{"formula": "TiTaCo6", "sg": "P4/mmm", "case": "+3% strain applied along the [100] axis", "xc": "PBEsol", "unit-cell parameter c [Å]": 7.044, "mass per unit volume [g/cm^3]": 10.56, "average nearest-neighbor distance [Å]": 2.484, "shortest Ta–neighbor distance in the first coordination shell [Å]": 2.518, "d_max from Ta to its first coordination shell [Å]": 2.566, "average transverse strain [%]": -0.980}
{"formula": "BSb", "sg": "P6_3/mmc", "xc": "rev-vdW-DF2", "remark": "doubtful", "unit-cell parameter c [Å]": 7.692}
{"formula": "Y3Cu2", "sg": "P6_3/m", "case": "+1% isotropic strain within the (11-20) plane", "xc": "PBEsol", "unit-cell parameter c [Å]": 4.796, "mass per unit volume [g/cm^3]": 5.628, "average nearest-neighbor distance [Å]": 2.754, "shortest Y–neighbor distance in the first coordination shell [Å]": 2.835, "d_max from Y to its first coordination shell [Å]": 3.629, "ε_⊥ (normal to the (11-20) plane) [%]": -1.334}
{"formula": "Ti3Mo3Al2C4", "sg": "P3m1", "case": "+1% isotropic strain within the (10-10) plane", "xc": "PBE", "unit-cell parameter c [Å]": 18.88, "mass per unit volume [g/cm^3]": 5.842, "average nearest-neighbor distance [Å]": 2.225, "shortest Mo–neighbor distance in the first coordination shell [Å]": 2.101, "d_max from Mo to its first coordination shell [Å]": 2.233, "ε_⊥ (normal to the (10-10) plane) [%]": -0.580}
{"formula": "Li4NbO4", "sg": "I4/m", "case": "-3% uniaxial strain along [100]", "xc": "PBEsol", "unit-cell parameter c [Å]": 3.294, "mass per unit volume [g/cm^3]": 3.257, "average nearest-neighbor distance [Å]": 1.916, "shortest Nb–neighbor distance in the first coordination shell [Å]": 1.931, "d_max from Nb to its first coordination shell [Å]": 1.935, "average transverse strain [%]": 1.087}
{"formula": "PbMgSeTe", "sg": "P3m1", "xc": "PBE", "remark": "doubtful", "unit-cell parameter c [Å]": 7.791}
{"formula": "ordered Ta0.5Nb0.5Co3", "sg": "P-6m2", "case": "-1.5% strain applied along the [11-20] axis", "xc": "PBE", "unit-cell parameter c [Å]": 4.157, "mass per unit volume [g/cm^3]": 10.96, "average nearest-neighbor distance [Å]": 2.460, "shortest Ta–neighbor distance in the first coordination shell [Å]": 2.545, "d_max from Ta to its first coordination shell [Å]": 2.603, "average transverse strain [%]": 0.413}
{"formula": "PbSnCl4", "sg": "R-3m", "case": "-2.4% isotropic strain within the (11-20) plane", "xc": "PBE", "unit-cell parameter c [Å]": 23.71, "mass per unit volume [g/cm^3]": 4.590, "average nearest-neighbor distance [Å]": 2.966, "shortest Sn–neighbor distance in the first coordination shell [Å]": 2.954, "d_max from Sn to its first coordination shell [Å]": 3.051, "ε_⊥ (normal to the (11-20) plane) [%]": 2.839}
{"formula": "tetragonal PbTiO3", "case": "-1.5% strain applied along the [001] axis", "xc": "PBEsol", "remark": "doubtful", "unit-cell parameter c [Å]": 4.194, "shortest O–neighbor distance in the first coordination shell [Å]": 1.769, "measured": "unstrained PbTiO3 (tetragonal perovskite, P4mm): a = 3.902, c = 4.156 Å (single crystal, 298 K, neutron diffraction)"}
{"formula": "Ag5InSnSb", "sg": "Pmm2", "case": "+1.5% isotropic strain within the (001) plane", "xc": "PBEsol", "unit-cell parameter c [Å]": 5.076, "mass per unit volume [g/cm^3]": 9.497, "average nearest-neighbor distance [Å]": 2.897, "shortest Sn–neighbor distance in the first coordination shell [Å]": 2.906, "ε_⊥ (normal to the (001) plane) [%]": -1.992}
{"formula": "barium monoferrite (BaFe2S4)", "sg": "I4/m", "case": "-2% uniaxial strain along [100]", "xc": "PBE", "unit-cell parameter c [Å]": 5.218, "mass per unit volume [g/cm^3]": 4.019, "average nearest-neighbor distance [Å]": 2.358, "shortest S–neighbor distance in the first coordination shell [Å]": 2.201, "d_max from S to its first coordination shell [Å]": 2.205, "average transverse strain [%]": 0.705, "measured": "unstrained BaFe2S4 (β, I4/m): a = 7.678, c = 5.292 Å"}
{"formula": "wurtzite ZnS", "sg": "P63mc", "case": "+1% biaxial strain in the (10-10) plane", "xc": "PBE", "unit-cell parameter c [Å]": 6.371, "mass per unit volume [g/cm^3]": 3.956, "average nearest-neighbor distance [Å]": 2.361, "shortest Zn–neighbor distance in the first coordination shell [Å]": 2.361, "d_max from Zn to its first coordination shell [Å]": 2.377, "ε_⊥ (normal to the (10-10) plane) [%]": -0.765, "measured": "unstrained ZnS (wurtzite 2H, P63mc): density 4.09 g/cm³ (X-ray density); unstrained ZnS (wurtzite, P63mc): a = 3.811, c = 6.234 Å (from (10-10) surface unit mesh, LEED intensity analysis)"}
{"formula": "tetragonal BaO2", "case": "+2% strain applied along the [100] axis", "xc": "PBEsol", "unit-cell parameter c [Å]": 6.732, "mass per unit volume [g/cm^3]": 5.805, "average nearest-neighbor distance [Å]": 1.861, "shortest O–neighbor distance in the first coordination shell [Å]": 1.478, "d_max from O to its first coordination shell [Å]": 1.478, "average transverse strain [%]": -0.611, "measured": "unstrained BaO2 (I4/mmm): a = 3.802, c = 6.779 Å (diffraction); unstrained BaO2 (tetragonal, I4/mmm): density 5.43 g/cm³"}
{"formula": "YSc4Al2N7", "sg": "I4mm", "case": "-2.4% biaxial strain in the (100) plane", "xc": "PBE", "unit-cell parameter c [Å]": 30.42, "mass per unit volume [g/cm^3]": 4.547, "average nearest-neighbor distance [Å]": 2.083, "shortest N–neighbor distance in the first coordination shell [Å]": 1.996, "d_max from N to its first coordination shell [Å]": 2.376, "ε_⊥ (normal to the (100) plane) [%]": 1.261}
{"formula": "MgCdZn4S6", "sg": "R3m", "case": "-1% biaxial strain in the (11-20) plane", "xc": "LDA", "unit-cell parameter c [Å]": 56.27, "mass per unit volume [g/cm^3]": 4.123, "average nearest-neighbor distance [Å]": 2.310, "shortest S–neighbor distance in the first coordination shell [Å]": 2.279, "d_max from S to its first coordination shell [Å]": 2.471, "ε_⊥ (normal to the (11-20) plane) [%]": 0.995}
{"formula": "Ba3ZrTi2O9", "sg": "P4mm", "case": "-1.2% strain applied along the [100] axis", "xc": "PBEsol", "unit-cell parameter c [Å]": 12.21, "mass per unit volume [g/cm^3]": 6.210, "average nearest-neighbor distance [Å]": 2.135, "shortest Ti–neighbor distance in the first coordination shell [Å]": 1.855, "d_max from Ti to its first coordination shell [Å]": 2.099, "average transverse strain [%]": 0.430}